Computed values

| Crystal | Space group | System | Functional | Remark | Result | measured |
|---|---|---|---|---|---|---|
| Sn3SiGe4 | P3m1, no. 156 | - | DFT (LDA) | doubtful | mean density of states in a window of roughly ±0.4 eV centred on E_F 0.120 states/eV per atom | - |
| Th4O4Se3S | I4mm, no. 107 | - | r2SCAN+D3(BJ) | doubtful: it includes the strain energy of another functional's geometry | enthalpy of mixing ΔH_mix from the P4/nmm end members ThOSe and ThOS 7.384 meV/atom | - |
| SnZrTe (100) surface | P4/nmm, no. 129 | 10.3 Å thick layer | DFT-PBE | - | mean density of states in a window of roughly ±0.2 eV centred on E_F 0.450 states/eV per atom | - |
| WTeO6 (10-10) surface | R-3, no. 148 | 7.3 Å thick layer | DFT-r2SCAN | - | ionisation energy 8.2 eV | - |
| Pb2ZrTiO6 | Amm2 | (010) surface, 12.0 Å film | BLYP | doubtful: it includes the strain energy of another functional's geometry | E_surf 0.6 J/m^2 | - |
| Ta2Se3S2 | C2/m, no. 12 | - | SCAN | - | theoretical electronic band gap 0.0 eV | - |
| alpha-Fe (001) surface | - | 12.9 Å thick layer | DFT-PBEsol | - | mean density of states in a window of roughly ±0.2 eV centred on E_F 1.124 states/eV per atom; spin polarization P close to the Fermi level -4.03 %; max. atomic spin moment m_s 2.912 Bohr magnetons | - |
| Ca6As3Br2Cl | P31m, no. 157 | - | DFT-PBEsol | - | effective mass of electrons 0.29 m₀ | - |
| Ge2STe | Pm, no. 6 | neutral germanium-on-tellurium antisite defect (Ge_Te), 32-atom cell, μ_i = μ_i(pure element) | PET-OMat-S (machine-learned potential) | - | E_form 1.2 eV | - |
| AlV2O4 | Imma, no. 74 | vanadium-site manganese (Mn_V) (6-fold site), site fraction 1/8 | DFT-r2SCAN | - | a-axis length 5.838 Å; b 5.805 Å; unit-cell edge length c 8.551 Å; average distance from the dopant site to its 6 nearest neighbors 2.116 Å; change in average atomic volume 0.693 % | - |
| ZnPbS2 (11-20) surface | R3m, no. 160 | 7.8 Å thick layer | DFT-PBEsol | - | E_surf 0.3 J/m^2 | - |
| SiGe (11-20) surface | R-3m, no. 166 | 6.0-Å-thick slab passivated with hydrogen | DFT-PBE | - | slab thickness between the outermost non-H nuclei 3.915 Å; shortest distance between non-H atoms 2.354 Å | - |
| AlAs | - | arsenic-site tin (Sn_As), site fraction 1/16 | SCAN | - | theoretical largest gap near E_F 1.228 eV; theoretical HOMO-LUMO energy gap ΔE_HL 0.000 eV | undoped AlAs (F-43m): band gap 2.16 eV (298 K) |
| CoVSi (100) surface | Pnma, no. 62 | 6.0 Å thick layer | DFT-PBE | - | mean nearest-neighbour distance 2.315 Å; distance between the top and bottom atomic planes of the slab 5.717 Å; closest atom–atom distance 2.238 Å | - |
| HgZn3S4 | P-4m2 | under +1.2% of biaxial strain in the (001) plane (on the ordered crystal's own axes) | DFT-r2SCAN | - | theoretical largest gap near E_F 1.569 eV; theoretical HOMO-LUMO energy gap ΔE_HL 1.569 eV | - |
| BiLi2AsO6 | R3, no. 146 | arsenic-site tin (Sn_As), site fraction 1/4 | DFT-PBEsol | - | a-axis length 5.243 Å; unit-cell edge length c 14.25 Å; average distance from the dopant site to its 6 nearest neighbors 2.082 Å; change in average atomic volume 2.858 % | - |
| SnGe3 (11-20) surface | R3m, no. 160 | 6.4-Å-thick slab passivated with hydrogen | DFT-PBE | - | slab thickness between the outermost non-H nuclei 4.318 Å; shortest distance between non-H atoms 2.475 Å | - |
| MgGe2Br6 | P-3m1, no. 164 | neutral magnesium-on-germanium antisite defect (Mg_Ge), cell size N_atoms = 36 | rVV10 | - | average displacement of first-nearest-neighbor atoms away from the defect site -0.132 Å; greatest distance moved by any host atom 0.133 Å | - |
| CuAg (110) surface | P4/nmm, no. 129 | 4.0 Å thick layer | DFT-PBEsol | - | theoretical electronic band gap 0.0 eV | - |
| GeSi2N4 (010) surface | P21/m, no. 11 | 4.4 Å thick layer | PET-OMAD-S (machine-learned potential) | - | E_surf 2.7 J/m^2 | - |
| Al6As2PSb3 | Cm | - | SCAN | - | harmonic mean of the directional hole effective masses 0.224 m₀ | - |
| Hf2Si (100) surface | I4/mcm, no. 140 | 12.9 Å thick layer | DFT (LDA) | - | work function Φ 3.2 eV | - |
| RbK2Cl3 | I4/mmm, no. 139 | chlorine-site bromine (Br_Cl) (next to 2 K and 4 Rb), site fraction 1/15 | DFT-PBEsol | - | energy of substitution 0.3 eV | - |
| Si | - | - | optB88-vdW | - | cell volume per atom 20 Å³ per atom | volume 20.02 Å³/atom (300 K, diffraction) |